## enargite-type copper thiophosphate, -1.5% biaxial strain in the (010) plane
PET-OMAD-S (machine-learned potential) results
volume: 16.5 Å³/atom
expt.: unstrained Cu3PS4 (Pmn21): volume 17.52 Å³/atom (diffraction)

## RuIr2Ba (#160), on the lattice of BaIr2Ni
r2SCAN+rVV10 results
density of states within about 0.2 eV of the Fermi level: 1.175 states/eV per atom
mean Fermi velocity: 2.557 10⁵ m/s

## AlIn3SbAs3 (#8)
PBE0 results
calculated smallest direct gap: 1.066 eV

## Al2VTi (#123)
HSE06 hybrid DFT results
volume: 15.0 Å³/atom

## HfPd3 (Pm-3m)
r2SCAN meta-GGA results
density: 13.10 g/cm³
mean distance to the nearest neighbour: 2.815 Å
mean distance from Hf to its 12 nearest neighbours: 2.815 Å

## PdCoGe4 (#166), -3% biaxial strain in the (0001) plane
r2SCAN meta-GGA results
remark: without LO-TO splitting
highest zone-center phonon frequency: 250 cm-1

## Al3In3As2Sb4 (#156)
r2SCAN+rVV10 results
remark: doubtful: it includes the strain energy of another functional's geometry
formation energy: -0.25 eV/atom

## TaCs3S4 (#217)
DD-RSH-CAM results
calculated smallest direct gap: 4.952 eV

## AlB4N5 (#82), at 4 GPa
HSE06+BSE results
refractive index at 589 nm with excitons: 2.145

## CuPS3 (#136)
r2SCAN meta-GGA results
remark: without LO-TO splitting
highest zone-center phonon frequency: 571 cm-1

## NaLaTe2 (R-3m)
DFT (PBEsol) results
volume: 33.5 Å³/atom

## Al2Ag3Sr (#191)
MACE-MPA-0 (machine-learned potential) results
highest zone-centre vibration of the computed cell: 253.9 cm⁻¹

## PbNa2Sb2 (#72)
HSE06 hybrid DFT results
density of states within about 0.2 eV of the Fermi level: 0.061 states/eV per atom

## BaCaAuAs (F-43m)
DFT (PBEsol) results
lowest optical phonon at the zone centre (negative if imaginary): 62.11 cm⁻¹
birefringence (extraordinary less ordinary index): 0.000

## Hf2CdMgO6 (#38)
MACE-MPA-0 (machine-learned potential) results
remark: doubtful: the cell and its end members may not have kept one structure
energy of mixing from CdHfO3 and MgHfO3 in the Cmcm structure: 2.489 meV/atom

## AgBTe2 (C2/m)
rev-vdW-DF2 results
remark: doubtful: it includes the strain energy of another functional's geometry
formation energy: 0.13 eV/atom

## IrLiTe2 (#166)
HSE06 hybrid DFT results
formation energy: -0.59 eV/atom

## GaInSSe (#186)
SG4 results
remark: doubtful: it includes the strain energy of another functional's geometry
formation energy: -0.47 eV/atom

## hexagonal tungsten disilicide (#180)
r2SCAN meta-GGA results
density: 9.948 g/cm³
mean distance to the nearest neighbour: 2.564 Å
lattice constant a: 4.581 Å
lattice constant c: 6.612 Å
mean distance from the W site to its 10 nearest neighbours: 2.618 Å
expt.: density 10.12 g/cm³ (CrSi2 type (C40), X-ray density), a = 4.614, c = 6.414 Å (hexagonal)

## SnSi7 (#8), -0.8% biaxial strain in the (001) plane
DFT (PBEsol) results
volume: 21.3 Å³/atom

## Mg2BeO3 (Cc)
MACE-MPA-0 (machine-learned potential) results
volume: 10.3 Å³/atom

## ScYO4 (#8), +2% biaxial strain in the (010) plane, other dimensions held
DFT-LDA results
calculated smallest direct gap: 3.291 eV

## CsSnCl3 (cesium tin chloride) (#140)
HSE06 hybrid DFT results
calculated band gap: 1.62 eV
expt.: CsSnCl3 (cubic perovskite, Pm-3m): band gap 2.83 eV (powder, 300 K, UV-visible diffuse reflectance)

## ScInY2N4 (C2/m)
TASK results
mean electron effective mass: 0.41 m_e